When the (11-20) face of AlAsGa2P2 (P3m1, #156) (film thickness 7.8 Å) is calculated with DFT-PBEsol, the VBM depth below vacuum is 5.36 eV.

We ran rSCAN on a thin (110)-oriented layer of AlAs (≈10-Å-thick layer) and found that its CBM depth below vacuum is 4.55 eV.

When the (11-20) face of AlAsInP (R3m, #160) (film thickness 6.1 Å) is calculated with HSE06@PBE, the calculated bandgap energy is 1.03 eV.

We ran r2SCAN+D4 on Cd on the Ag site (next to 10 Ag and 2 Cu) in Ag4AlCu3 (Pmm2, #25) (25% Cd doping) and found that its density of states within about 0.4 eV of the Fermi energy is 0.296 states/eV per atom.

We ran DFT-PBEsol on BiFeO3 (R3c, #161) (remark: not the ground state) and found that its magnetic moment per atom is 0.64 μ_B/atom. As measured, BiFeO3 (perovskite) has a saturation moment per atom of 0.01 μB (in a saturating field, 5 K, weak ferromagnetism of canted antiferromagnet, epitaxial film, SQUID magnetometry).

We ran DFT-PBEsol on Cd5S2Se2Te (Imm2, #44) and found that its volume per atom is 27.8 A^3/atom.

We ran HSE06@PBE on W2Mo2S5Se3 (Cm) and found that its calculated bandgap energy is 1.39 eV.

We ran DFT-PBEsol on BiGe2ScSeTe4 (Cm, #8) and found that its volume per atom is 28.9 A^3/atom.

We ran DFT (LDA) on a neutral vacant Se site (next to 3 Mo) in MoSe2TaTe2 (P3m1, #156) (relative to the pure elements, supercell of 24 atoms) (remark: doubtful: it includes the strain energy of another functional's geometry) and found that its E_form is 3.60 eV.

We ran PBE+D3(BJ) on a sheet of HfSSe (P3m1) (5 layers) and found that its calculated bandgap energy is 0.58 eV.

When the (100) face of PbSeSnTe (P4/nmm, #129) (film thickness 8.8 Å) is calculated with DFT (r2SCAN), the CBM depth below vacuum is 3.73 eV.

We ran DFT-PBEsol on a neutral vacant Sb site (site 1 of 2) in Al6As3PSb2 (Pmm2, #25) (relative to the pure elements, supercell of 24 atoms) (remark: doubtful: it includes the strain energy of another functional's geometry) and found that its E_form is 2.72 eV.

When the (001) face of MnP-type PdSi (film thickness 15.2 Å) is calculated with DFT-PBEsol, the surface energy is 1.81 J/m².

When the (110) face of fluorite-type H2Ti (film thickness 13.9 Å) is calculated with r2SCAN+rVV10, the E_vac − EF is 3.22 eV.

When O substituting for N (next to 6 Al) in Y2Sc2Al3N7 (R-3m) (14.3% O) is calculated with DFT-PBE, the calculated largest gap near EF is 0.424 eV and the calculated energy gap between occupied and unoccupied states is 0.000 eV.

We ran DFT-PBEsol on a sheet of graphite (C) (P63/mmc) (3 layers) (remark: doubtful) and found that its E_vac − EF is 4.38 eV. When C (graphene, P63/mmc) is measured, the work function is 4.6 eV (monolayer).